Calculated properties

Task: estimate the HSE06 result for K2HfPoO6 [Fm-3m].
Answer: calculated band gap 2.36 eV

Task: estimate the HSE06 result for pyrite-type CoPS.
Answer: calculated band gap 2.05 eV
In the lab, CoPS (pyrite-type derivative, tetragonal) shows a band gap of 0.4 eV (298 K).

Task: estimate the r2SCAN+SOC result for La3RhTe2 [I4/mmm, no. 139].
Answer: calculated band gap 0.00 eV

Task: estimate the r2SCAN result for WCoCu [I4mm, no. 107].
Answer: calculated band gap 0.00 eV

Q: What does HISS+SOC give for ScTaS4 [P2/m, no. 10] ((100)-plane biaxial strain: +2.4%)?
A: The calculated band gap is 1.28 eV.

Task: estimate the optPBE-vdW result for Y4Pb3Si5 [C2, no. 5].
Answer: calculated band gap 0.00 eV

Task: estimate the HSE06 result for CaRhFeP2 [I-4m2].
Answer: calculated band gap 0.00 eV

Q: What does rSCAN give for PdTe [Fm-3m, no. 225]?
A: The calculated band gap is 0.00 eV.
Experimentally, PdTe (P63/mmc) has a band gap of 0 eV (a metal, no gap).

Task: estimate the HSE06 result for Ga10N8AsP [C222].
Answer: calculated band gap 0.00 eV

Task: estimate the r2SCAN result for Mn8Ru3Pd [P4/mmm, no. 123] (remark: doubtful: it relaxed to a cell whose proportions differ from the given one's by over 8%).
Answer: calculated band gap 0.00 eV

Task: estimate the PBEsol result for Sr2Rh2GeSi [P4mm, no. 99] ((001) plane strained biaxially by -3%, remaining dimensions unchanged).
Answer: calculated band gap 0.00 eV

Task: estimate the OFR2 result for TiPt3Al5 [Imm2] (+3% uniaxial strain along [100], other dimensions held).
Answer: calculated band gap 0.00 eV